DFT results

r2SCAN shifted to the HSE06 gap predicts that IrY2CaO6 (space group P21/c) has a refractive index at long wavelengths of 2.19, an electronic permittivity of 4.81, a refractive index at 589 nm of 2.06, a birefringence at long wavelengths of 0.214, a birefringence at 589 nm of 0.248 and an onset of direct absorption at 1 per μm of 1.69 eV.
r2SCAN shifted to the HSE06 gap gives ErHP4O12 (space group P21/c) a refractive index at long wavelengths of 1.58, an electronic permittivity of 2.50, a refractive index at 589 nm of 1.59, a birefringence at long wavelengths of 0.012, a birefringence at 589 nm of 0.013 and a Abbe number of 82.
r2SCAN+U shifted to the HSE06 gap gives CuV3P4O16 (space group Pm) a refractive index at long wavelengths of 1.98, an electronic permittivity of 3.91, a refractive index at 589 nm of 1.75, a birefringence at long wavelengths of 0.146, a birefringence at 589 nm of 0.222 and an onset of direct absorption at 1 per μm of 1.80 eV.
r2SCAN+rVV10 shifted to the HSE06 gap predicts that HoSbBr6 (space group C2) has a refractive index at long wavelengths of 2.14, an electronic permittivity of 4.58, a refractive index at 589 nm of 2.26, a birefringence at long wavelengths of 0.064, a birefringence at 589 nm of 0.078 and a Abbe number of 13.
r2SCAN+rVV10 shifted to the HSE06 gap gives C12H12Br2N8 (space group C2/c) a refractive index at long wavelengths of 1.78, an electronic permittivity of 3.17, a refractive index at 589 nm of 1.83, a birefringence at long wavelengths of 0.292, a birefringence at 589 nm of 0.335 and a Abbe number of 22.
r2SCAN shifted to the HSE06 gap gives Ba2CaB2O6 (space group R-3m) a refractive index at long wavelengths of 1.77, an electronic permittivity of 3.15, a refractive index at 589 nm of 1.79, a birefringence at long wavelengths of 0.085, a birefringence at 589 nm of 0.089 and a Abbe number of 54.
r2SCAN+rVV10 shifted to the HSE06 gap predicts that C16H12N2OS (space group P-1) has a refractive index at long wavelengths of 1.86, an electronic permittivity of 3.44, a refractive index at 589 nm of 1.92, a birefringence at long wavelengths of 0.217, a birefringence at 589 nm of 0.252 and a Abbe number of 16.
r2SCAN shifted to the HSE06 gap predicts that barite (barium sulphate) has a refractive index at long wavelengths of 1.67, an electronic permittivity of 2.78, a refractive index at 589 nm of 1.68, a birefringence at long wavelengths of 0.019, a birefringence at 589 nm of 0.020 and a Abbe number of 79. As measured, BaSO4 (Pnma) has a refractive index of 1.648 (baryte, at 589.3 nm) and a size of the birefringence of 0.012 (baryte, single crystal, at 589 nm).
r2SCAN shifted to the HSE06 gap predicts that germanium oxide (space group C2/m) has a refractive index at long wavelengths of 1.89, an electronic permittivity of 3.56, a refractive index at 589 nm of 1.91, a birefringence at long wavelengths of 0.095, a birefringence at 589 nm of 0.095 and a Abbe number of 54. As measured, GeO2 (P42/mnm) has an electronic permittivity of 4.4 (along c). As measured, GeO2 (hexagonal, P3121) has a size of the birefringence of 0.04. As measured, GeO2 (quartz, P3121) has a refractive index of 1.735.
r2SCAN+rVV10 shifted to the HSE06 gap gives In2Ba3Se6 (space group C2/c) a refractive index at long wavelengths of 2.41, an electronic permittivity of 5.80, a refractive index at 589 nm of 2.58, a birefringence at long wavelengths of 0.079, a birefringence at 589 nm of 0.097 and a Abbe number of 9.7.
r2SCAN shifted to the HSE06 gap gives Sc2TmNa3Se6 (space group C2/m) a refractive index at long wavelengths of 2.43, an electronic permittivity of 5.89, a refractive index at 589 nm of 2.62, a birefringence at long wavelengths of 0.173, a birefringence at 589 nm of 0.257 and an onset of direct absorption at 1 per μm of 3.11 eV.
r2SCAN shifted to the HSE06 gap + spin-orbit coupling gives Mo2PbCaO8 (space group P-3m1) a refractive index at long wavelengths of 1.94, an electronic permittivity of 3.78, a refractive index at 589 nm of 2.00, a birefringence at long wavelengths of 0.011, a birefringence at 589 nm of 0.001 and a Abbe number of 25.